With DFT-PBEsol, we obtain for ordered Mg$_{0.4}$Zn$_{0.2}$Cd$_{0.4}$O (Imm2, #44) a longitudinal sound velocity v$_l$ (polycrystalline) of 5.511 km/s, a shear sound speed (polycrystalline) of 2.444 km/s and a θ$_D$^el of 345.8 K.
With DFT-PBEsol, we obtain for Pd2RhAl3 (P-3m1) a longitudinal sound velocity v$_l$ (polycrystalline) of 5.520 km/s, a shear sound speed (polycrystalline) of 2.354 km/s and a θ$_D$^el of 330.4 K.
With DFT-PBEsol, we obtain for ordered CuAlSTe$_{0.5}$Se$_{0.5}$ (P1, #1) a longitudinal sound velocity v$_l$ (polycrystalline) of 5.102 km/s, a shear sound speed (polycrystalline) of 2.629 km/s and a θ$_D$^el of 318.8 K.
With DFT-PBEsol, we obtain for CsK$_3$BeBi$_2$ (R3m, #160) a longitudinal sound velocity v$_l$ (polycrystalline) of 2.316 km/s, a shear sound speed (polycrystalline) of 1.257 km/s and a θ$_D$^el of 118.8 K.
With DFT-PBEsol, we obtain for SrMgIn2 (Fm-3m) a longitudinal sound velocity v$_l$ (polycrystalline) of 3.209 km/s, a shear sound speed (polycrystalline) of 1.596 km/s and a θ$_D$^el of 178.4 K.
With DFT (LDA), we obtain for MgGePN (I2$_1$2$_1$2$_1$, #24) a longitudinal sound velocity v$_l$ (polycrystalline) of 6.437 km/s, a shear sound speed (polycrystalline) of 3.481 km/s and a θ$_D$^el of 462.1 K.
Calculations on ordered Mg$_{0.5}$Cd$_{0.25}$Zn$_{0.25}$S (P$\bar{4}$2m, #111) with DFT-PBEsol yield a longitudinal sound velocity v$_l$ (polycrystalline) of 5.248 km/s, a shear sound speed (polycrystalline) of 2.504 km/s and a θ$_D$^el of 298.4 K.
Calculations on Si (Ia$\bar{3}$, #206) (under 4 GPa pressure) with DFT-PBEsol yield a longitudinal sound velocity v$_l$ (polycrystalline) of 8.415 km/s, a shear sound speed (polycrystalline) of 4.817 km/s and a θ$_D$^el of 616.9 K. Measurements on Si (Fd-3m) at ambient pressure find a longitudinal speed of sound of 9 km/s (anisotropic) and a transverse speed of sound of 5.34 km/s. Measurements on Si (Ia-3) at ambient pressure find a Debye temperature of 517 K (polycrystal, calorimetric, low-temperature heat capacity).
Calculations on Zn$_6$S$_3$Te$_2$Se (C2, #5) with DFT-PBEsol yield a longitudinal sound velocity v$_l$ (polycrystalline) of 4.508 km/s, a shear sound speed (polycrystalline) of 2.391 km/s and a θ$_D$^el of 282.0 K.
Calculations on Sr2RuZnO6 (C2/m) with DFT-PBEsol yield a longitudinal sound velocity v$_l$ (polycrystalline) of 5.529 km/s, a shear sound speed (polycrystalline) of 2.147 km/s and a θ$_D$^el of 316.0 K.
Calculations on ordered Al$_{0.5}$In$_{0.5}$P$_{0.75}$Sb$_{0.25}$ (Pmm2, #25) with DFT (LDA) yield a longitudinal sound velocity v$_l$ (polycrystalline) of 5.243 km/s, a shear sound speed (polycrystalline) of 2.861 km/s and a θ$_D$^el of 328.9 K.
With rigid-ion Morse (force field), we obtain for ordered Zn$_2$Si$_{0.5}$Ge$_{0.5}$O$_4$ (F$\bar{4}$3m, #216) a longitudinal sound velocity v$_l$ (polycrystalline) of 7.276 km/s, a shear sound speed (polycrystalline) of 4.007 km/s and a θ$_D$^el of 622.8 K.
With hybrid DFT (HSE06), we obtain for inverse Heusler Mn$_2$FeAl (F$\bar{4}$3m, #216) (remark: doubtful) a longitudinal sound velocity v$_l$ (polycrystalline) of 5.374 km/s, a shear sound speed (polycrystalline) of 3.018 km/s and a θ$_D$^el of 402.7 K.
Calculations on CsPN2 (Fd-3m) with PET-OMat-S (machine-learned potential) yield a longitudinal sound velocity v$_l$ (polycrystalline) of 7.560 km/s, a shear sound speed (polycrystalline) of 4.537 km/s and a θ$_D$^el of 617.1 K.
With PET-OMAD-S (machine-learned potential), we obtain for W$_3$Te (Pm$\bar{3}$n, #223) a longitudinal sound velocity v$_l$ (polycrystalline) of 4.529 km/s, a shear sound speed (polycrystalline) of 2.183 km/s and a θ$_D$^el of 285.8 K.
With SevenNet-l3i5 (machine-learned potential), we obtain for Zr$_3$SiC (Pm$\bar{3}$m, #221) a longitudinal sound velocity v$_l$ (polycrystalline) of 6.003 km/s, a shear sound speed (polycrystalline) of 2.995 km/s and a θ$_D$^el of 383.2 K.